Calculated properties

- Ni3Sn in Pmmn: r2SCAN-L (remark: doubtful: it includes the strain energy of another functional's geometry) formation enthalpy -0.1 eV atom⁻¹ [observed: Ni3Sn (MgCd3 type, P63/mmc): formation enthalpy = -24.6 kcal/mol, or -0.267 eV/atom (298 K)]
- Ag2HgS4Si in I-42m: PET-OMAD-S (machine-learned potential) formation enthalpy -0.4 eV atom⁻¹
- Ge4SSeTe2, two-dimensional structure: DFT (LDA) (remark: doubtful: it includes the strain energy of another functional's geometry) formation enthalpy 0.0 eV atom⁻¹
- aluminium tetraoxycarbide in Cmc2_1: DFT (r2SCAN) formation enthalpy -2.6 eV atom⁻¹ [observed: formation enthalpy = -2303 kJ/mol, or -2.652 eV/atom (powder, 298.15 K, vapour pressure measurements)]
- MoWRu4Ni4 in Amm2: SOGGA11 formation enthalpy 0.1 eV atom⁻¹
- Pd2AuSn4 in R-3m: optB88-vdW (remark: doubtful: it includes the strain energy of another functional's geometry) formation enthalpy -0.2 eV atom⁻¹
- Mg5S3Te2 in Immm: DFT (LDA) (remark: doubtful: it includes the strain energy of another functional's geometry) formation enthalpy -1.2 eV atom⁻¹
- CTiV in R3m: DFT (r2SCAN) formation enthalpy -0.6 eV atom⁻¹
- Ga4Nb3O16Ta in C2: MACE-MPA-0 (machine-learned potential) formation enthalpy -2.5 eV atom⁻¹
- GeNi3PdSi in P3m1: r2SCAN+rVV10 (remark: doubtful: it includes the strain energy of another functional's geometry) formation enthalpy -0.4 eV atom⁻¹
- Ag2Au3Hg2Mg2 in Cm: DFT (PBEsol) formation enthalpy -0.3 eV atom⁻¹
- AuPdSr2Zn2 in Pmc2_1: DFT (PBEsol) formation enthalpy -0.5 eV atom⁻¹
- F3Li3MoO3 in R3: hybrid DFT (HSE06) formation enthalpy -2.6 eV atom⁻¹
- AsMgSb3Sr4Zn in Cm: DFT (r2SCAN) formation enthalpy -1.1 eV atom⁻¹
- Hf2Se8TiZr in C2/m, two-dimensional structure, 1L nanosheet: PET-OMAD-S+D3(BJ) (machine-learned potential) formation enthalpy -1.1 eV atom⁻¹
- IrO6PoRb in P312: DFT (r2SCAN) formation enthalpy -1.0 eV atom⁻¹
- AlAu8 in C2/m: hybrid DFT (HSE06) (remark: doubtful: it includes the strain energy of another functional's geometry) formation enthalpy -0.1 eV atom⁻¹
- Ge4IrRh in I4_1/amd: hybrid DFT (HSE06) (remark: doubtful: it includes the strain energy of another functional's geometry) formation enthalpy -0.4 eV atom⁻¹
- GeSe8SiZn4 in I-4: DFT (PBEsol) formation enthalpy -0.4 eV atom⁻¹
- In2LaMgZn in I-4m2: hybrid DFT (HSE06) (remark: doubtful: it includes the strain energy of another functional's geometry) formation enthalpy -0.4 eV atom⁻¹
- AgAuNi2Sn4 in C2/m: hybrid DFT (HSE06) formation enthalpy -0.2 eV atom⁻¹
- Ir3Ti4 in P6_3/m: r2SCAN+SOC (remark: doubtful: it includes the strain energy of another functional's geometry) formation enthalpy -0.8 eV atom⁻¹
- SrMgAg in Pnma: r2SCAN+D4 (remark: doubtful: it includes the strain energy of another functional's geometry) formation enthalpy -0.2 eV atom⁻¹
- CdMg2Zn2O5 in C2: DFT (LDA) (remark: doubtful: it includes the strain energy of another functional's geometry) formation enthalpy -2.1 eV atom⁻¹